When NbCoH₃ (Cmcm, #63) is calculated with r²SCAN, the frozen-geometry energy gain of ferromagnetic over antiparallel order is -27.6 meV per magnetic atom, the shift in FM stabilisation energy relative to antiparallel order for each 1% of volume expansion is -1.35 meV per magnetic atom, the FM/AFM ratio of local magnetic moment magnitudes is 0.81 and the relative volume difference between parallel and antiparallel spin alignments (parallel minus antiparallel) is -0.31 %.
We ran r²SCAN on V₂TcO₆ (C2/m, #12) and found that its mean atomic volume is 10.2 Å³ per atom.
We ran r2SCAN+rVV10 on Li₄TiS₄ (C2, #5) and found that its net magnetization is 0.00 μB per atom.
When Gd₂MnFe₃ (R3̄m, #166) is calculated with r²SCAN, the largest atomic magnetic moment is 7.61 Bohr magnetons, the magnetization is 0.63 T, the spin polarization ratio at the Fermi energy (absolute value) is 73 % and the energy gain of the FM state over the most stable alternative spin configuration is -189 meV per magnetic atom.
We ran r2SCAN+U on CoGaAlO₄ (Imma, #74) and found that its formation energy per atom is -2.39 eV per atom.
When BaFeAs (P4/nmm, #129) is calculated with the learned potential PET-OMATPES, at its own relaxed structure and not DFT's, the volume V after geometry optimisation with a machine-learned force field is 24.82 Å³ per atom, the formation energy from a machine learning potential at its own optimized geometries is -0.559 eV per atom and the MLIP energy above competing phases (MLIP-relaxed structures) is 340 meV/atom.
When NaBa₄Sb₃O₁₂ (Im3̄m, #229) is calculated with r²SCAN, the mean atomic volume is 14.3 Å³ per atom. When it is measured, the volume is 14.18 Å³/atom (298 K, diffraction).
When BaB₄O₇ (C2, #5) is calculated with HSE06, the calculated minimum direct band gap is 8.70 eV.
We ran HSE06 on Li₂ZnO₂ (Cm, #8) and found that its mean atomic volume is 9.9 Å³ per atom.
When BaIr₂Ga₂ (I4/mmm, #139) (spin-unpolarized) is calculated with r²SCAN, the mean atomic volume is 20.6 Å³ per atom.
When Co₂CrF₆ (P4₂/mnm, #136) is calculated with PBE+U, the altermagnetic (AM) stabilisation energy ΔE = min(E_non-AM) − min(E_AM) is 7.4 meV per magnetic atom, the avg. altermagnetic splitting ΔE_avg is 0.075 eV and the maximal altermagnetic spin-splitting energy is 0.19 eV.
When ZnBe₂Pt₂S₅ (Imm2, #44) is calculated with HSEsol, the net magnetization is 0.00 μB per atom.
When TlCu₂GaSe₄ (Pmn2₁, #31) is calculated with r²SCAN, the mean atomic volume is 23.7 Å³ per atom.
We ran HSE06 on Mn₂Ge₃O₈ (R3̄m, #166) and found that its calculated E_g is 3.05 eV.
We ran r2SCAN+U+rVV10 on LiMnRuBr₆ (P312, #149) and found that its mass per unit volume is 4.94 g cm⁻³.
We ran r2SCAN+U on RbCr₃O₈ (C2/m, #12) and found that its mean atomic volume is 15.6 Å³ per atom.
When LiLaGeO₄ (I4̄, #82) is calculated with PBE, the mass per unit volume is 5.04 g cm⁻³, the energy above the lowest-energy combination of other phases is 48 meV/atom and the cohesive energy per atom is 5.58 eV per atom.
When KAg₂MoF₆ (Fm3̄m, #225) is calculated with r2SCAN+U (remark: the magnetic order is undecided), the largest atomic magnetic moment is 1.69 Bohr magnetons, the magnetization is 0.20 T, the spin polarization ratio at the Fermi energy (absolute value) is 84 % and the energy gain of the FM state over the most stable alternative spin configuration is 0.0 meV per magnetic atom.
When TaV₂H₂ (P6̄m2, #187) is calculated with r²SCAN, the formation energy per atom is -0.12 eV per atom.
When Pt₃O₄ (Pm3̄n, #223) (metal: Mg) is calculated with r²SCAN, the reduction potential vs. Mg is 2.65 V and the first-step Mg uptake capacity is 55 mAh/g.
We ran r2SCAN+rVV10 on AgInTe₂ (Pna2₁, #33) and found that its net magnetization is 0.00 μB per atom.
When CsBi₃F₁₀ (Fm3̄m, #225) is calculated with HSE06, the formation energy per atom is -2.54 eV per atom.
When CaMgPN₃ (Cc, #9) is calculated with r²SCAN, the shear modulus G is 77 GPa and the Young's modulus of elasticity is 197 GPa.
We ran r2SCAN+U on BiNiO3 (R3c) and found that its largest atomic magnetic moment is 1.65 Bohr magnetons, its magnetization is 0.00 T and its energy gain of the FM state over the most stable alternative spin configuration is -71 meV per magnetic atom. Experiment gives BiNiO3 (P-1) an ordered moment of 1.76 μB (for Ni, 5 K, neutron powder diffraction).
We ran r²SCAN on CsTlPdF6 (F-43m) and found that its mean atomic volume is 18.4 Å³ per atom.
When double perovskite Sr₂InTaO₆ is calculated with r²SCAN, the shear modulus G is 80 GPa and the Young's modulus of elasticity is 206 GPa.
When NaAlS₂ (P4₃2₁2, #96) is calculated with r²SCAN, the calculated E_g is 4.10 eV.
When K2ZnF4 (Fd-3m) is calculated with HSE06, the calculated E_g is 7.30 eV.
When ZnInGaS4 (P3m1) is calculated with HSEsol, the calculated E_g is 0.75 eV.
When Na₂Ag₂SiS₄ (Fddd, #70) is calculated with HSE06, the calculated E_g is 2.50 eV.
We ran r2SCAN+rVV10 on KCo₂TcS₄ (Cm, #8) (remark: the magnetic order is undecided) and found that its net magnetization is 0.25 μB per atom.
When LaLuAl2O6 (R32) is calculated with HSE06, the net magnetization is 0.00 μB per atom.